First-principles data

[DFT-r2SCAN] TlFeS2 [C2/m] (remark: not the ground state; doubtful): a-axis lattice constant = 11.61 angstrom, unit-cell parameter b = 5.059 angstrom, lattice constant c = 6.780 angstrom, ρ = 6.092 g/cm3, average nearest-neighbor distance ⟨dNN⟩ = 2.342 angstrom, ∠(a, c) of the conventional cell = 117.3 deg; vs experimental value: a = 11.636, b = 5.304, c = 6.799 Å (X-ray diffraction, on the paper's own axes); TlFeS2 (raguinite): density = 6.4 g/cm³ (measured specific gravity)
[DFT-r2SCAN] Ti5NbC2 (titanium niobium carbide) [Pm]: calculated energy band gap = 0.00 eV
[DFT-PBEsol] Mg-Rh-Al compound MgRh2Al [Fm-3m], neutral Mg vacancy defect, 32-atom host supercell: D(E) averaged from about 0.4 eV below to about 0.4 eV above EF = 0.428 states/eV per atom
[DFT-HSE06] BaAgInP2 [C2/m], (100) surface, 12.9 Å film: calculated direct gap Eg,dir = 0.971 eV
[SOGGA] ZrV2SnSe8 [P2/m]: D(E) averaged from about 0.4 eV below to about 0.4 eV above EF = 0.635 states/eV per atom, spin polarisation near the Fermi level = 58.80 %, maximum local spin moment = 1.293 μ_B
[DFT-HSE06] 3R-copper indium oxide, Y atom occupying an In lattice site, sublattice concentration 1/7: calculated maximum gap around the Fermi energy = 2.001 eV, calculated HOMO-LUMO gap = 2.001 eV
[r²SCAN+SOC] ZrRuSi [Cc], neutral Zr vacancy (9-fold site), 36-atom cell, from the pure elements (remark: doubtful: it includes the strain energy of another functional's geometry): energy of formation = 4.05 eV
[DFT-PBEsol] Ti-Ir-Zn-Ga compound TiIr4Zn2Ga [P4/mmm], neutral Ga vacancy defect, 32-atom host supercell: D(E) averaged from about 0.4 eV below to about 0.4 eV above EF = 0.392 states/eV per atom
[DFT-r2SCAN] VW3Co4Ge4 (vanadium tungsten cobalt germanide) [Pm]: volume = 13.0 Å³/atom
[DFT-PBEsol] V-Sn compound VSn2 [P6422], (0001) surface, d_slab = 4.9 Å: D(E) averaged from about 0.2 eV below to about 0.2 eV above EF = 1.113 states/eV per atom, spin polarisation near the Fermi level = 39.48 %, maximum local spin moment = 2.456 μ_B
[DFT-PBEsol] Y-Rh-Ga compound YRh4Ga6 [P-6m2], Au atom occupying a Rh lattice site (10-fold site), sublattice concentration 1/12: ΔE_sub = 0.52 eV
[DFT-r2SCAN] Zn-Ga-Al compound Zn4Ga5Al2 [C2/m], (100) surface, d_slab = 10.4 Å: D(E) averaged from about 0.2 eV below to about 0.2 eV above EF = 0.305 states/eV per atom
[DFT-HSE06] Pb2FeBiO6 (lead iron bismuth oxide) [C2/m], (010) surface, d_slab = 8.5 Å (remark: not the ground state): ionization potential (IP) = 6.41 eV
[DFT-PBEsol] Zr2N2Te [P63/mmc], (11-20) surface, 5.5 Å film: calculated direct gap Eg,dir = 0.724 eV
[HSE12s+SOC] Y-Ni-Cu compound YNi2Cu4 [I4/mmm], (101) surface, d_slab = 7.6 Å: WF = 4.37 eV
[DFT-PBEsol] Ti-In compound Ti4In [Immm], (010) surface, d_slab = 3.9 Å: WF = 3.76 eV
[HISS] Nb-V-Ga compound Nb4VGa3 [I4/mcm], (101) surface, d_slab = 11.1 Å: D(E) averaged from about 0.2 eV below to about 0.2 eV above EF = 0.556 states/eV per atom
[DFT-HSE06] ordered Mg2Sn0.5Ge0.5O4 [Cm]: ρ = 4.934 g/cm3, average nearest-neighbor distance ⟨dNN⟩ = 1.984 angstrom, a-axis lattice constant = 9.770 angstrom, unit-cell parameter b = 2.930 angstrom, lattice constant c = 9.799 angstrom, ∠(a, c) of the conventional cell = 91.37 deg
[vdW-DF] Ag3PTe4 [Pmn21], (100) surface, 8.7 Å film: ionization potential (IP) = 4.44 eV
[DFT-PBEsol] Mo3N2 (molybdenum nitride) [R-3c], (10-11) surface, d_slab = 8.3 Å: WF = 4.17 eV
[r²SCAN+SOC] Ta4InC2As [P-6m2], Sb atom occupying an As lattice site, sublattice concentration 1/4: D(E) averaged from about 0.4 eV below to about 0.4 eV above EF = 0.370 states/eV per atom
[DFT-HSE06] Nb5Au2 [I4/mmm]: D(E) averaged from about 0.4 eV below to about 0.4 eV above EF = 0.731 states/eV per atom
[DFT-r2SCAN] silver phosphate [P-1], Si atom occupying a P lattice site, sublattice concentration 1/4: calculated maximum gap around the Fermi energy = 0.795 eV, calculated HOMO-LUMO gap = 0.000 eV
[HSE03] Hf-Mn-Ir compound Hf3MnIr2 [P4/mmm], (110) surface, d_slab = 6.9 Å: net magnetization = 0.45 μ_B/atom
[DFT-PBEsol] Nb-Cu compound Nb3Cu [P4/nmm], neutral Cu vacancy defect, 32-atom host supercell: D(E) averaged from about 0.4 eV below to about 0.4 eV above EF = 0.909 states/eV per atom
[TASK] Zr3Se2 (zirconium selenide) [I4/mmm], (100) surface, d_slab = 7.3 Å: D(E) averaged from about 0.2 eV below to about 0.2 eV above EF = 0.950 states/eV per atom
[DFT-HSE06] CsCrVCl6 (cesium chromium vanadium chloride) [P312], (11-20) surface, d_slab = 12.4 Å: calculated energy band gap = 1.66 eV
[HISS] Ba-Mg-Ag-Ga compound BaMg2Ag2Ga2 [R-3m], (11-20) surface, d_slab = 11.3 Å (remark: doubtful: it includes the strain energy of another functional's geometry): specific surface energy = 0.78 J m-2
[Stillinger-Weber (force field)] Zn3Se2Te [I-4m2]: frequency of the lowest Γ-point optical mode (negative values denote imaginary frequencies) = 85.89 cm-1
[HISS] Pb3Sn2S4Se [I4mm], (110) surface, 11.7 Å film (remark: doubtful: it includes the strain energy of another functional's geometry): specific surface energy = 0.01 J m-2
[GAM] In4Ga3As2Sb5 [P1]: D(E) averaged from about 0.4 eV below to about 0.4 eV above EF = 0.514 states/eV per atom
[vdW-DF-cx] Hf2ZrTaSe8 (hafnium zirconium tantalum selenide) [Pm], nanosheet, 1 layer thick: calculated energy band gap = 0.00 eV